Calculated properties

DFT-PBEsol predicts that SnIn2Sb (R3m) has a lowest optical-branch frequency at the BZ center (negative for an imaginary mode) of 57.93 cm^-1.

RPA@r2SCAN gives Na2KPO4 (I-42m) a formation enthalpy of -2.42 eV per atom.

MACE-MPA-0 (machine-learned potential) predicts that YLa3O8 (Cm) has a shear sound speed (polycrystalline) of 2.808 km/s and an elastic Debye temperature θD of 378.5 K.

HSE12s+SOC predicts that Al3Ga2RuSc3 (P-62m) has a computed energy gap of 0.00 eV.

PET-OMat-S (machine-learned potential) predicts that Sc6Ag4AlIn (I4/mmm) has a cell volume per atom of 20.6 A^3/atom.

rev-vdW-DF2 gives ordered HfS0.5SeTe0.5 (P3m1) a cell volume per atom of 25.7 A^3/atom.

optB88-vdW gives hafnon (hafnium(IV) silicate) (+3% isotropic strain within the (001) plane) a ΔE vs. the undeformed cell of 22.02 meV/atom and a mean in-plane stress (negative in compression) of 10.41 GPa.

PBEsol+D3(BJ) predicts that KHClI (Pm) (at 2 GPa) has a cell volume per atom of 24.9 A^3/atom.

HSE06+D3(BJ) predicts that ordered IrSn0.5Ge0.5Se4 (P-1) has a computed energy gap of 0.00 eV.

DFT-r2SCAN predicts that Cd3S2Te (R3m) has a computed energy gap of 0.41 eV.

SevenNet-0+D3(BJ) (machine-learned potential) gives AgZn2InO4 (I-42m) a formation enthalpy of -1.15 eV per atom.

HSE12s predicts that Cs2LiInCl6 (Fm-3m) (at 1 GPa) has a cell volume per atom of 26.7 A^3/atom. In experiments on Cs2LiInCl6 (R-3m) at ambient pressure, the volume is 28.02 Å³/atom (diffraction).